Task: estimate the DFT-r2SCAN result for Pd₂GaAl₈ intermetallic (C2/m).
Answer: field gradient Vzz (Pd) -3.62 ×10²¹ V/m², field gradient's asymmetry (Pd) 0.27, quadrupole coupling size (Pd) 57.8 MHz, highest NQR line (Pd) 17.1 MHz, field gradient Vzz (Ga) -6.27 ×10²¹ V/m² and field gradient's asymmetry (Ga) 0.72

Task: estimate the r²SCAN+U result for the silver magnesium vanadium chloride AgMgVCl₆ (P-31c).
Answer: field gradient Vzz (V) 7.53 ×10²¹ V/m², field gradient's asymmetry (V) 0.02, quadrupole coupling size (V) 9.47 MHz, highest NQR line (V) 2.03 MHz, field gradient Vzz (Cl) -9.20 ×10²¹ V/m² and field gradient's asymmetry (Cl) 0.81

Task: estimate the DFT-r2SCAN result for Rh3Sn (P63/mmc).
Answer: field gradient Vzz (Rh) -2.89 ×10²¹ V/m², field gradient's asymmetry (Rh) 0.28, field gradient Vzz (Sn) -1.42 ×10²¹ V/m² and field gradient's asymmetry (Sn) 0.00

Task: estimate the DFT-r2SCAN result for ScTiCoRh intermetallic (P4mm).
Answer: field gradient Vzz (Sc) -1.26 ×10²¹ V/m², field gradient's asymmetry (Sc) 0.00, quadrupole coupling size (Sc) 6.68 MHz, highest NQR line (Sc) 1.43 MHz, field gradient Vzz (Ti) 0.23 ×10²¹ V/m² and field gradient's asymmetry (Ti) 0.00

Q: What does DFT-r2SCAN give for Hg2Zn2O2(SeO4)2·H2O (Pbcm)?
A: The field gradient Vzz (Zn) is -2.18 ×10²¹ V/m², the field gradient's asymmetry (Zn) is 0.55, the quadrupole coupling size (Zn) is 6.42 MHz, the highest NQR line (Zn) is 1.83 MHz, the field gradient Vzz (H) is 2.97 ×10²¹ V/m² and the field gradient's asymmetry (H) is 0.10.

Task: estimate the r²SCAN+rVV10 result for RaHBr (P4/nmm).
Answer: field gradient Vzz (Ra) 5.24 ×10²¹ V/m², field gradient's asymmetry (Ra) 0.00, field gradient Vzz (H) -0.028 ×10²¹ V/m², field gradient's asymmetry (H) 0.00, quadrupole coupling size (H) 0.0019 MHz and highest NQR line (H) 0.0015 MHz

Task: estimate the DFT-r2SCAN result for SrSi(AsO4)2 (C2/m).
Answer: field gradient Vzz (Sr) -8.30 ×10²¹ V/m², field gradient's asymmetry (Sr) 0.26, quadrupole coupling size (Sr) 61.2 MHz, highest NQR line (Sr) 10.1 MHz, field gradient Vzz (Si) -1.87 ×10²¹ V/m² and field gradient's asymmetry (Si) 0.20

Q: What does DFT-r2SCAN give for Ta2C (Pnma)?
A: The field gradient Vzz (C) is -0.40 ×10²¹ V/m² and the field gradient's asymmetry (C) is 0.55.

Task: estimate the DFT-r2SCAN result for Pt₂GeSi (Pmc2₁).
Answer: field gradient Vzz (Ge) -6.75 ×10²¹ V/m², field gradient's asymmetry (Ge) 0.92, quadrupole coupling size (Ge) 32.0 MHz, highest NQR line (Ge) 4.94 MHz, field gradient Vzz (Si) 3.84 ×10²¹ V/m² and field gradient's asymmetry (Si) 0.89

Task: estimate the DFT-r2SCAN result for VCo₄Zn₃ intermetallic (I4/mmm).
Answer: field gradient Vzz (V) 0.63 ×10²¹ V/m², field gradient's asymmetry (V) 0.11, quadrupole coupling size (V) 0.798 MHz, highest NQR line (V) 0.171 MHz, field gradient Vzz (Co) -0.96 ×10²¹ V/m² and field gradient's asymmetry (Co) 0.14

Task: estimate the DFT-r2SCAN result for Nb6FeRh (I4/mmm).
Answer: field gradient Vzz (Fe) -4.05 ×10²¹ V/m², field gradient's asymmetry (Fe) 0.00, field gradient Vzz (Rh) -3.46 ×10²¹ V/m² and field gradient's asymmetry (Rh) 0.00

Task: estimate the DFT-r2SCAN result for the scandium rhodium tin boride Sc₂Rh₅SnB₂ (P4/mbm).
Answer: field gradient Vzz (B) -0.52 ×10²¹ V/m², field gradient's asymmetry (B) 0.51, quadrupole coupling size (B) 0.514 MHz and highest NQR line (B) 0.268 MHz

Task: estimate the DFT-r2SCAN result for SrGa₂Al₂ intermetallic (I4/mmm).
Answer: field gradient Vzz (Sr) 2.05 ×10²¹ V/m², field gradient's asymmetry (Sr) 0.00, quadrupole coupling size (Sr) 15.1 MHz, highest NQR line (Sr) 2.52 MHz, field gradient Vzz (Ga) 0.66 ×10²¹ V/m² and field gradient's asymmetry (Ga) 0.00

Q: What does DFT-r2SCAN give for the thallium yttrium oxide TlY₃O₆ (R-3)?
A: The field gradient Vzz (Y) is -7.60 ×10²¹ V/m² and the field gradient's asymmetry (Y) is 0.62.

Task: estimate the DFT-r2SCAN result for the strontium yttrium niobium oxide Sr₂YNbO₆ (Fm-3m).
Answer: field gradient Vzz (Sr) 0.00 ×10²¹ V/m², field gradient Vzz (Y) 0.00 ×10²¹ V/m², field gradient Vzz (Nb) 0.00 ×10²¹ V/m², field gradient Vzz (O) -2.29 ×10²¹ V/m², field gradient's asymmetry (O) 0.00 and quadrupole coupling size (O) 1.41 MHz

Q: What does DFT-r2SCAN give for the potassium tantalum fluoride K₂TaF₇ (Pnma)?
A: The field gradient Vzz (Ta) is 17.7 ×10²¹ V/m², the field gradient's asymmetry (Ta) is 0.20, the quadrupole coupling size (Ta) is 1360 MHz and the highest NQR line (Ta) is 290 MHz.

Q: What does r²SCAN+rVV10 give for the cesium actinium titanium sulfide CsAcTiS₄ (P2₁/m)?
A: The field gradient Vzz (Ti) is -3.09 ×10²¹ V/m², the field gradient's asymmetry (Ti) is 0.12, the quadrupole coupling size (Ti) is 18.4 MHz and the highest NQR line (Ti) is 3.95 MHz.

Q: What does DFT-r2SCAN give for HgTiTeO6 (P-31c)?
A: The field gradient Vzz (Ti) is 2.51 ×10²¹ V/m², the field gradient's asymmetry (Ti) is 0.00, the quadrupole coupling size (Ti) is 15.0 MHz, the highest NQR line (Ti) is 3.21 MHz, the field gradient Vzz (Te) is 2.19 ×10²¹ V/m² and the field gradient's asymmetry (Te) is 0.00.

Q: What does DFT-r2SCAN give for SrSO₄ (P2₁/c)?
A: The field gradient Vzz (Sr) is 3.62 ×10²¹ V/m², the field gradient's asymmetry (Sr) is 0.59, the quadrupole coupling size (Sr) is 26.7 MHz, the highest NQR line (Sr) is 4.32 MHz, the field gradient Vzz (S) is 0.54 ×10²¹ V/m² and the field gradient's asymmetry (S) is 0.79.
Experimentally, SrSO4 (Pnma) has a field gradient asymmetry of 0.7 (for Sr, by solid-state NMR, on a powder), a quadrupole coupling of 28.3 MHz (for Sr, for ⁸⁷Sr, by solid-state NMR, on a powder) and a field gradient asymmetry of 0.84 (for S, give or take 0.1, by solid-state NMR).

Task: estimate the DFT-r2SCAN result for Hf₂Zr₃Cu₃ intermetallic (Immm).
Answer: field gradient Vzz (Hf) 14.1 ×10²¹ V/m², field gradient's asymmetry (Hf) 0.18, quadrupole coupling size (Hf) 1149 MHz and highest NQR line (Hf) 245 MHz

Task: estimate the r²SCAN+rVV10 result for Au2SnTe (P21/m).
Answer: field gradient Vzz (Sn) 17.8 ×10²¹ V/m², field gradient's asymmetry (Sn) 0.56, field gradient Vzz (Te) -21.4 ×10²¹ V/m² and field gradient's asymmetry (Te) 0.23

Q: What does r²SCAN+rVV10 give for C16H10BrN4O3Re (P-1)?
A: The field gradient Vzz (Re) is -29.6 ×10²¹ V/m², the field gradient's asymmetry (Re) is 0.53, the quadrupole coupling size (Re) is 1387 MHz, the highest NQR line (Re) is 396 MHz, the field gradient Vzz (Br) is 29.4 ×10²¹ V/m² and the field gradient's asymmetry (Br) is 0.15.

Q: What does DFT-r2SCAN give for the lanthanum gallium tin sulfide LaGa₃SnS₇ (P2₁/c)?
A: The field gradient Vzz (La) is -7.03 ×10²¹ V/m², the field gradient's asymmetry (La) is 0.79, the quadrupole coupling size (La) is 35.0 MHz, the highest NQR line (La) is 7.00 MHz, the field gradient Vzz (Sn) is -8.47 ×10²¹ V/m² and the field gradient's asymmetry (Sn) is 0.06.

Task: estimate the DFT-r2SCAN result for NbV4Sn (F-43m).
Answer: field gradient Vzz (Nb) 0.00 ×10²¹ V/m², field gradient Vzz (V) -3.15 ×10²¹ V/m², field gradient's asymmetry (V) 0.00, quadrupole coupling size (V) 3.96 MHz, highest NQR line (V) 0.848 MHz and field gradient Vzz (Sn) 0.00 ×10²¹ V/m²

Task: estimate the DFT-r2SCAN result for SrY₂GeN₄ (Cmcm).
Answer: field gradient Vzz (Sr) 3.22 ×10²¹ V/m², field gradient's asymmetry (Sr) 0.71, quadrupole coupling size (Sr) 23.7 MHz, highest NQR line (Sr) 3.79 MHz, field gradient Vzz (Y) 4.94 ×10²¹ V/m² and field gradient's asymmetry (Y) 0.23

Q: What does DFT-r2SCAN give for Mg₃FeRh₄ intermetallic (Pmmm)?
A: The field gradient Vzz (Fe) is 1.61 ×10²¹ V/m² and the field gradient's asymmetry (Fe) is 0.68.

Q: What does DFT-r2SCAN give for LaIrPt intermetallic (P-6m2)?
A: The field gradient Vzz (La) is -8.49 ×10²¹ V/m², the field gradient's asymmetry (La) is 0.00, the quadrupole coupling size (La) is 42.3 MHz and the highest NQR line (La) is 9.07 MHz.

Task: estimate the DFT-r2SCAN result for SrCrO4 (P21/c).
Answer: field gradient Vzz (Sr) 5.27 ×10²¹ V/m², field gradient's asymmetry (Sr) 0.30, quadrupole coupling size (Sr) 38.9 MHz, highest NQR line (Sr) 6.43 MHz, field gradient Vzz (Cr) 1.57 ×10²¹ V/m² and field gradient's asymmetry (Cr) 0.93
In experiments on it, the field gradient asymmetry is 0.33 (for Sr, by nuclear magnetic resonance) and the quadrupole coupling is 35 MHz (for Sr, for ⁸⁷Sr, by nuclear magnetic resonance).

Q: What does DFT-r2SCAN give for Sr3RhSn2 (Pnma)?
A: The field gradient Vzz (Rh) is 5.24 ×10²¹ V/m² and the field gradient's asymmetry (Rh) is 0.51.

Q: What does DFT-r2SCAN give for La8RuGe2 (C2/m)?
A: The field gradient Vzz (Ru) is -6.35 ×10²¹ V/m², the field gradient's asymmetry (Ru) is 0.22, the quadrupole coupling size (Ru) is 70.7 MHz, the highest NQR line (Ru) is 21.0 MHz, the field gradient Vzz (Ge) is 3.53 ×10²¹ V/m² and the field gradient's asymmetry (Ge) is 0.56.

Task: estimate the r²SCAN+rVV10 result for C₉H₁₀NO₉Tb (P-1).
Answer: field gradient Vzz (N) -4.02 ×10²¹ V/m², field gradient's asymmetry (N) 0.54, quadrupole coupling size (N) 1.99 MHz and highest NQR line (N) 1.76 MHz

Q: What does r²SCAN+rVV10 give for the lead mercury chloride PbHgCl₄ (C2/c)?
A: The field gradient Vzz (Pb) is 3.99 ×10²¹ V/m² and the field gradient's asymmetry (Pb) is 0.88.